DFT results

CoPtSi2 (space group Pmn21) | PBEsol | electronic density of states near the Fermi level (within about 0.4 eV): 0.255 states/eV per atom
2H-SiC(101̄0) surface (space group P6₃mc, no. 186), 8.0 Å film, hydrogen-capped | PBE (remark: doubtful: it includes the strain energy of another functional's geometry) | surface energy referenced to the bulk and molecular H₂: -0.030 J m-2
Sn₂PbSi₅ (space group Cm, no. 8), Bi_Pb defect, 1 in 4 | PBE | lattice parameter a: 8.314 angstrom | lattice parameter b: 8.416 angstrom | c: 6.025 angstrom | mean dopant-site bond length (CN = 4): 2.767 angstrom | relative variation of the volume per atom: 0.178 %
Ge₄Se₃Te (space group Cmc2₁, no. 36), 2D sheet, 2 layers | LAK | conduction band minimum below the vacuum level: 3.41 eV
HfSnS₄ (space group P3̄m1, no. 164), neutral Liᵢ defect, 24-atom cell, from the pure elements | MACE-MPA-0+D3(BJ) (machine-learned potential) | defect formation energy: -1.91 eV
Cu₃TaSeS₃ (space group R3m, no. 160) | r2SCAN | me*: 1.18 m0
CdBrCl (space group Pmm2) | SevenNet-l3i5+D3(BJ) (machine-learned potential) | excess enthalpy over a mechanical mixture of P4̄m2 CdCl₂ and P4̄m2 CdBr₂: 2.363 meV atom⁻¹
A15 W(001) surface, 5.7 Å film | PBE (remark: doubtful: it includes the strain energy of another functional's geometry) | γ_surf: 3.56 J m-2 [experiment: W (Im-3m): mean surface energy = 2.9 J/m²]
SnSi₂GeO₈ (space group P1, no. 1), neutral V_O defect (site 6 of 8), 24-atom cell | r2SCAN | average nearest-neighbor outward relaxation at the defect site: -0.297 angstrom | largest host-atom relaxation distance: 0.554 angstrom
MgSiO₃(100) surface (space group C2/m, no. 12), 20.8 Å film | PBE | VBM depth below vacuum: 6.54 eV
GaAl3O6 (space group Cm), neutral O vacancy (site 5 of 6), 30-atom cell | HSE06@PBE | calculated largest spacing between adjacent energy levels near the Fermi level: 4.274 eV | calculated gap between the highest occupied and lowest unoccupied levels: 4.274 eV [experiment: GaAl3O6 (alloy, R-3c): band gap = 7.88 eV (film, XPS energy-loss onset)]
AlTaO₄(001) surface (space group C2/m, no. 12), 12.3 Å film | HSE06@PBE | VBM depth below vacuum: 8.12 eV
InGa4AlN6 (space group Cm), (010) surface, 4.9 Å film | r²SCAN+D3(BJ)-ATM | conduction band minimum below the vacuum level: 4.30 eV
ScAlSTe₂, 2D sheet | PBEsol | electronic density of states near the Fermi level (within about 0.4 eV): 0.216 states/eV per atom
PdAl₂ (space group Fm3̄m, no. 225) | LDA | electronic density of states near the Fermi level (within about 0.2 eV): 0.388 states/eV per atom | avg. Fermi velocity vF: 10.53 10⁵ m/s
gamma-TiAl(110) surface, 14.0 Å film | LDA (remark: doubtful: it includes the strain energy of another functional's geometry) | γ_surf: 1.92 J m-2